DFT results

crystal & space group & system & functional & remark & mean atomic volume [Å3/atom] & experiment \\
\hline
rhombohedral Ca$_{2}$O$_{8}$P$_{2}$Sr & R-3m & - & r²SCAN & - & 11.8 & - \\
orthorhombic AlB$_{3}$N$_{4}$ & Pmm2 & - & GFN1-xTB (tight binding) & doubtful: it relaxed to a cell whose proportions differ from the given one's by over 8% & 11.5 & - \\
RhPt2Al & P3m1 & at 10 GPa & GGA-PBEsol & - & 13.8 & - \\
tetragonal cesium silver antimony chloride & I4/mmm & - & PET-MAD-S 1.6+D3(BJ) (machine-learned potential) & - & 30.1 & Cs2AgSbCl6 (Fm-3m): volume = 30.32 Å³/atom (213 K, diffraction) \\
Co3PO7 & R3m & - & PBE+U & - & 11.4 & - \\
monoclinic ordered Zr$_{0.5}$Ti$_{0.5}$Si & P2$_{1}$/m & - & WC & - & 16.1 & - \\
Ga2PSb & F-43m & - & GGA-PBE & - & 25.3 & - \\
beta-sodium gallate & - & - & GGA-PBEsol & - & 13.2 & volume = 13.12 Å³/atom (diffraction) \\
NaZnAs & P4/nmm & +0.75% biaxial strain in the (001) plane & GGA-PBEsol & - & 20.2 & - \\
SnPb3 & P3m1 & - & PET-OMat-S (machine-learned potential) & - & 41.9 & - \\
tetragonal AlLa$_{2}$O$_{6}$V & P4/mmm & - & PET-OMat-S (machine-learned potential) & - & 11.8 & - \\
InGa3O6 & Cm & -3% uniaxial strain along [100] & GFN1-xTB (tight binding) & - & 11.7 & - \\
PbTiO2S & P4/mmm & - & GGA-PBEsol & - & 15.1 & - \\
TaSbSe5 & I4mm & - & GGA-PBE & - & 47.1 & - \\
orthorhombic AlLa$_{2}$O$_{6}$Y & Amm2 & - & GGA-PBEsol & - & 14.0 & - \\
monoclinic Bi$_{2}$KO$_{4}$Rb & C2 & - & SevenNet-0+D3(BJ) (machine-learned potential) & - & 20.2 & - \\
orthorhombic Al$_{6}$Ni$_{3}$PtRh$_{2}$ & Pmm2 & +3% (100) biaxial strain & GGA-PBEsol & - & 13.1 & - \\
orthorhombic sodium metasilicate & Cmc2$_{1}$ & - & GGA-PBEsol & - & 12.9 & volume = 12.58 Å³/atom (diffraction) \\
trigonal PtReSe$_{4}$ & P3m1 & under 0.5 GPa pressure & rev-vdW-DF2 & - & 21.3 & - \\
rhombohedral C$_{2}$Si$_{3}$ & R3m & - & PET-OMat-S (machine-learned potential) & - & 11.8 & - \\
hexagonal ordered Ge$_{0.75}$Si$_{0.25}$ & P6$_{3}$mc & - & GFN1-xTB (tight binding) & - & 23.7 & - \\
rhombohedral AlGa$_{2}$O$_{6}$Sc & R3 & - & MACE-MPA-0 (machine-learned potential) & - & 10.1 & - \\
SrZrNi2Ga2 & Imm2 & at 0.5 GPa & r²SCAN & - & 18.7 & - \\
rhombohedral CGeTa$_{2}$ & R-3m & - & PET-MAD-S 1.6 (machine-learned potential) & - & 14.2 & - \\
orthorhombic HfO$_{8}$TiZr$_{2}$ & Pmm2 & - & GGA-PBE & - & 11.2 & - \\
CoNi4Si10 & R-3m & -3% uniaxial strain along [0001] & GFN1-xTB (tight binding) & - & 14.5 & - \\
monoclinic AlW$_{7}$ & P2/m & - & EAM (force field) & - & 16.2 & - \\
monoclinic BrN$_{2}$PTa$_{2}$ & Pc & - & GGA-PBE & - & 20.3 & - \\
monoclinic GeO$_{8}$Si$_{2}$Zr & Pm & - & rigid-ion Morse (force field) & - & 9.7 & - \\
orthorhombic Mg$_{3}$Tl$_{2}$Zr$_{3}$ & Amm2 & - & DFT-LDA & - & 21.0 & - \\
Se & P3121 & -0.8% biaxial strain in the (0001) plane & SevenNet-l3i5+D3(BJ) (machine-learned potential) & - & 25.1 & unstrained Se (P3121): volume = 26.10 Å³/atom (diffraction) \\
tetragonal AlAs$_{3}$Ga$_{2}$ & I-4m2 & - & PET-OMat-S (machine-learned potential) & - & 23.7 & - \\